Computed values

When monoclinic Ta2NiPb3O9 (space group Cm, #8) is calculated with PBE+U, the formation enthalpy is -2.35 eV atom⁻¹. When rhombohedral GaInO3 (space group R3c, #161) is calculated with PBE, the formation enthalpy is -1.66 eV atom⁻¹. When orthorhombic tungstia (space group Cmcm, #63) (biaxially strained by +2.4% in the (010) plane) is calculated with vdW-DF-cx, the energy relative to the unstrained structure is 16.54 meV atom⁻¹ and the mean in-plane stress (negative in compression) is 7.816 GPa. When cubic perovskite sodium metatantalate (sheared by +1.5% between the [110] and [001] axes) is calculated with LDA, the energy relative to the unstrained structure is 0.673 meV atom⁻¹ and the shear stress σ_s is 1.177 GPa. When monoclinic PbSnCa4O8 (space group P2/m, #10) (biaxially strained by -1% in the (100) plane) is calculated with r²SCAN, the V/N is 13.3 Å3/atom. We ran PBE+D3 on orthorhombic cuprous tetrachloroaluminate (space group Cmmm, #65) (6 GPa) and found that its V/N is 18.3 Å3/atom. When CuAlCl4 (Pna21) at ambient pressure is measured, the volume is 25.06 Å³/atom (293 K, diffraction). We ran B3LYP on Ruddlesden-Popper distrontium stannate (space group I4/mmm, #139) (biaxially strained by +1% in the (100) plane) and found that its calculated direct band gap is 5.107 eV. Experimentally, unstrained Sr2SnO4 (Cmce) has an optical gap of 4.6 eV (roughly, at an unstated temperature, by optical absorption). When a sheet of ZrHf2S2Se4 (uniaxially strained in-plane by +2.25%, normal to a shortest lattice vector, remaining dimensions unchanged) is calculated with r²SCAN, the hole effective mass (harmonic mean over directions) is 0.229 m₀, the energy relative to the unstrained structure is 4.743 meV atom⁻¹ and the σ_2D (uniaxial, tensile positive) is 1.633 N/m. We ran PBEsol on tetragonal ordered MgS0.5Se0.5 (space group P4/mmm, #123) (uniaxial ε_[110] = +1.5%, ε_⊥ = 0) and found that its nearest-neighbor distance averaged over all atoms is 2.658 Å, its shortest Se nearest-neighbour distance is 2.658 Å and its longest Se bond length in the first coordination shell is 2.700 Å. When orthorhombic AuCuTe (space group Cmcm, #63) is calculated with PET-OMat-S (machine-learned potential) (remark: without LO-TO splitting), the highest optical phonon frequency at Γ is 245 1/cm. We ran PBE on rutile-type iron difluoride (remark: not the ground state) and found that its cell length a is 4.732 Å, its cell length c is 3.368 Å, its theoretical density is 4.133 g/cm^3 and its nearest-neighbor distance averaged over all atoms is 2.009 Å. As measured, it has a = 4.67, c = 3.3 Å (rutile type) and a density of 4.28 g/cm³ (rutile). When orthorhombic SnCdPtCa (space group Amm2, #38) (biaxially strained by -1.5% in the (010) plane) is calculated with PBE (remark: doubtful: the k-mesh, or the interpolation on it, may be too coarse), the electronic DOS in a window of about ±0.2 eV centered on the Fermi energy is 0.316 states/eV per atom. We ran PET-OMat-S (machine-learned potential) on orthorhombic MnVB4 (space group Pmmm, #47) and found that its compression modulus is 278 GPa. When GeSi2 (space group P-3m1) is calculated with PBEsol (remark: doubtful: it includes the strain energy of another functional's geometry), the formation enthalpy is 0.02 eV atom⁻¹. When cubic antiperovskite Ba3NAs ([111] axis strained uniaxially by -0.5%) is calculated with LDA, the energy relative to the unstrained structure is 0.139 meV atom⁻¹ and the uniaxial stress σ (positive in tension) is -0.299 GPa. When LuW6Sn6 (space group P6/mmm) is calculated with PET-OMat-S (machine-learned potential) (remark: without LO-TO splitting), the highest optical phonon frequency at Γ is 224 1/cm. We ran TPSS on orthorhombic CuCo (space group Pmmn, #59) (remark: doubtful: it includes the strain energy of another functional's geometry) and found that its formation enthalpy is 0.12 eV atom⁻¹. When tetragonal ScInSe2 (space group I4/mcm, #140) is calculated with LDA, the cell length a is 7.676 Å, the cell length c is 6.785 Å, the theoretical density is 5.278 g/cm^3 and the nearest-neighbor distance averaged over all atoms is 2.745 Å. When cubic Cr4MgO8 (space group F-43m, #216) (in the ferromagnetic phase) is calculated with LAK, the calculated bandgap energy is 0.00 eV. When orthorhombic ordered SrZr0.25Ti0.75O3 (space group Pmmm, #47) (biaxially strained by -0.5% in the (010) plane) is calculated with r²SCAN, the average electron effective mass is 0.68 m₀. When MgCu2-type lanthanum dialuminide is calculated with PBEsol, the polycrystalline longitudinal sound velocity is 5.271 km s⁻¹, the transverse elastic wave velocity in the polycrystal is 3.142 km s⁻¹ and the Debye temperature from elastic constants is 370.6 K. When it is measured, the Debye temperature is 374 K (cubic Laves). When orthorhombic AlGa2As2Sb (space group Imm2, #44) ([100] axis strained uniaxially by -2.25%) is calculated with r²SCAN, the calculated direct band gap is 0.737 eV. When rhombohedral Al2InScO6 (space group R3, #146) is calculated with PBEsol, the average electron effective mass is 0.41 m₀. When HfSnO4 (space group Cmmm) is calculated with r²SCAN, the ΔE relative to R-3m is -167.6 meV atom⁻¹.